Fe7C3 (P63mc): theory against experiment

Bulk modulus
- calculated, r2SCAN meta-GGA: 245 GPa
- expt.: 186 GPa (hexagonal, ferromagnetic, 300 K, powder XRD in diamond-anvil cell)

Density
- calculated, r2SCAN meta-GGA: 7.77 g/cm³
- expt.: 7.61 g/cm³ (hexagonal, 300 K)